First-principles data

[optB88-vdW] Sn2PtS3Se3 in Cm, no. 8 (remark: doubtful: it includes the strain energy of another functional's geometry): formation energy = -0.45 eV/atom
[PBEsol] Cs2Mg2Br3I3 in P-6m2, no. 187, Ag-on-Mg substitution (Ag_Mg), 1 of 6 replaced: a-axis length = 7.887 Å, c = 6.754 Å, mean dopant-site bond length (CN = 6) = 2.838 Å, per-atom volume change ΔV/V0 = -0.889 %
[SevenNet-0 (machine-learned potential)] LaSi2NbO8 in I-4m2: GH = 53.69 GPa, VRH Young's modulus = 145.7 GPa, C11 = 286.0 GPa, C12 = 65.59 GPa, C13 = 122.4 GPa, C33 = 363.4 GPa
[PBE] MoReS4, isolated sheet: work function = 4.45 eV
[PBE] Mg4GeSiO8 in Ima2, no. 46, neutral O vacancy (V_O) (site 5 of 6), 28-atom simulation cell: calculated widest DOS gap near the Fermi level EF = 2.089 eV, calculated energy gap between occupied and unoccupied states = 0.838 eV
[PBEsol] SnCa2ZnHf4O12 in Immm, no. 71 (remark: doubtful: the cell and its end members may not have kept one structure): mixing enthalpy with respect to Im-3 SnZn3Hf4O12 and Im-3 SnCa3Hf4O12 = -2.316 meV per atom
[PBEsol] AuCuAl4(100) surface in I422, no. 97, d_slab = 9.2 Å: work function = 4.21 eV
[PBEsol] C54 titanium disilicide (remark: doubtful: it includes the strain energy of another functional's geometry): formation energy = -0.66 eV/atom; vs measured: formation enthalpy -171 kJ/mol (solute-solvent drop calorimetry)
[PW91] TiZrC2(110) surface in P4/mmm, no. 123, d_slab = 6.8 Å: near-Fermi-level density of states (DOS, window half-width ≈ 0.2 eV) = 0.267 states/eV per atom
[PBE] Pt2S2SeTe in P3m1, sheet, 2 layers (remark: doubtful): near-Fermi-level density of states (DOS, window half-width ≈ 0.2 eV) = 0.156 states/eV per atom
[MACE-MPA-0 (machine-learned potential)] Fe6ZnHgC2 in Fm-3m: GH = 104.8 GPa, VRH Young's modulus = 271.8 GPa, highest Gamma-point phonon wavenumber of the calculated cell = 595.3 1/cm, mixing enthalpy with respect to Pm-3m Fe3ZnC and Pm-3m Fe3HgC = 10.32 meV per atom
[PBEsol] BeZn2S3(11-20) surface in P3m1, no. 156, d_slab = 7.3 Å: E_vac − E_VBM = 6.21 eV
[PBE] HgAl2Se4 in I41/amd, neutral Hg-on-Al antisite, 28-atom cell (remark: doubtful): net spin magnetic moment per cell = 0.448 μ_B, largest single-site spin moment (m_max) = 0.062 μ_B
[r²SCAN+D4] Hg2STe in R3m, (11-20) surface, 8.8 Å film (remark: doubtful: it includes the strain energy of another functional's geometry): surface energy = 0.17 J m⁻²
[rVV10] rh-indium oxide: calculated band gap = 1.08 eV; vs measured: optical gap 3.7 eV (corundum (α))
[PBEsol] zinc-blende SiGe in F-43m, Bi substituting for Si, 1 in 16: substitution energy E_sub = 1.28 eV
[PBE] TiSnS4(110) surface in Imma, no. 74, d_slab = 10.2 Å: E_vac − E_VBM = 6.27 eV
[PBE] orthorhombic magnesium silicon nitride(010) surface, d_slab = 16.2 Å: calculated band gap = 3.00 eV; vs measured: bulk MgSiN2 (Pna21): band gap 5.6 eV (X-ray emission and absorption)
[PBEsol] Cd5HgSe3Te3(010) surface in Cm, no. 8, d_slab = 20.0 Å: CBM depth below vacuum = 4.70 eV
[WC] 4H-Ag in P63/mmc, neutral Ag vacancy (site 2 of 2), 36-atom cell (remark: doubtful): near-Fermi-level density of states (DOS, window half-width ≈ 0.4 eV) = 0.285 states/eV per atom
[optB88-vdW] B1 zirconium nitride(001) surface, d_slab = 11.4 Å: near-Fermi-level density of states (DOS, window half-width ≈ 0.2 eV) = 0.349 states/eV per atom
[WC] BaCaF2Cl2 in Imma, no. 74 (remark: doubtful: the cell and its end members may not have kept one structure): mixing enthalpy with respect to P4/nmm CaFCl and P4/nmm BaFCl = 38.27 meV per atom
[PBE] Ca2TeSe in P4/mmm, no. 123: B0 = 42 GPa
[MACE-MPA-0 (machine-learned potential)] SrMgInAg in I4/mmm, no. 139: formation energy = -0.19 eV/atom